Compound  Space group  Case  lab value  Theory  Remark  Electron affinity [eV]
ordered Cd0.5Mg0.5S0.5Se0.5  R3m  (11-20) surface plane, 8.4 Å film  -  HSE06@PBE  -  3.78
In2PBr  Pmn2_1  sheet, 2 layers  -  PBE+D3(BJ)  -  5.28
wurtzite AlN  P63mc  (10-10) surface, 8.1 Å film  AlN (wurtzite, P63mc): electron affinity = 1.9 eV (298 K)  HSE06@PBE  -  2.66
Mg2SSe  R3m  (11-20) surface, 14.2 Å film  -  DFT-LDA  -  3.59
beta-mercury sulfide  -  (110) surface plane, 4.2 Å film  -  PBEsol+D3(BJ)  -  4.37
rock-salt calcium selenide  Fm-3m  (001) surface plane, 11.8 Å film  CaSe (Fm-3m): electron affinity = 2.32 eV (temperature dependence of conductivity and thermionic emission)  r2SCAN meta-GGA  -  2.41
ordered Bi2Se0.5Te2.5  -  neutral vacant Te site (site 2 of 3) in a sheet, 20-atom cell  -  DFT (PBE)  doubtful  4.34
AuInSeTe  R3m  (11-20) surface plane, 9.1 Å film  -  DFT (PBE)  -  4.49
wurtzite AlAs  P63mc  (10-10) surface, 14.0 Å film  AlAs (F-43m): electron affinity = 3.5 eV (300 K)  rSCAN  -  3.82
Pb6S5Se  P-3m1  (10-10) surface plane, 11.1 Å film  -  DFT (PBE)  -  4.00
In2GaAs3  I-4m2  (100) surface, 8.4 Å film  -  HSE06 hybrid DFT  -  3.69
hafnium disulfide (HfS2)  -  sheet  -  DFT (PBEsol)  -  5.21
indium arsenide (InAs)  -  (110) film, about 9 Å thick, with Sb for the outermost As  -  r2SCAN+D4  -  3.74
HfO2  P42/nmc  (101) surface, 11.9 Å film  HfO2 (phase not stated): electron affinity = 2.7 eV  HSE06@PBE  -  1.99
Sr3P4  Fdd2  (010) surface plane, 8.6 Å film  -  HSE06 hybrid DFT  -  1.82
ordered In0.5Ga0.5N  -  (11-20) film, about 8 Å thick (on the ordered crystal's own axes), with As for the outermost In  -  DFT (PBE)  -  3.91
BiSbSeTe2  C2/m  sheet, 2 layers  -  HSE06 hybrid DFT  -  4.43
LiF  Fm-3m  (110) surface, 4.3 Å film  LiF (Fm-3m): electron affinity = 1 eV (nanostructure, 15 nm nanocrystalline film on Si(001), not epitaxial, (e)  DFT (PBEsol)  -  1.07
ZnSiPAs  Cc  (010) surface, 11.6 Å film  -  HSE06@PBE  -  4.34
ordered Sc0.75Al0.25N  R-3m  (11-20) surface plane, 7.8 Å film  -  HSE06 hybrid DFT  -  2.59
ordered SnSe1.5S0.5  -  sheet  -  HSE06 hybrid DFT  -  5.03
Sn3S2Se4  Cm  sheet, 2 layers  -  HSE06@PBE  doubtful  5.26
boron arsenide (BAs)  -  sheet  -  PBE+D3  -  4.13
SnSi5  Imm2  (010) surface plane, 5.9 Å film, hydrogen-capped  -  LAK  -  2.95
SnSi3  Fmm2  (010) surface, 9.6 Å film, hydrogen-capped  -  DFT (PBE)  -  3.72
CuPt-type In0.5Ga0.5P  -  (11-20) surface plane, 4.0 Å film  -  DFT (PBEsol)  -  3.73
TiWO5  Pmn2_1  (100) surface plane, 9.5 Å film  -  vdW-DF-C09  -  5.34
Sr2H3I  P-3m1  (11-20) surface plane, 6.4 Å film  -  DFT (PBE)  -  1.27
SiSSe  P3m1  sheet, 2 layers  -  r2SCAN+rVV10  doubtful  5.46
chalcopyrite magnesium silicon arsenide  -  (110) surface plane, 6.3 Å film  -  DFT (PBEsol)  -  4.73
ZnSiCS  R3m  (11-20) surface plane, 8.2 Å film  -  DFT (PBEsol)  -  4.11
GaAl2N3  Cmc21  (100) surface, 14.1 Å film  -  DFT (PBEsol)  -  3.16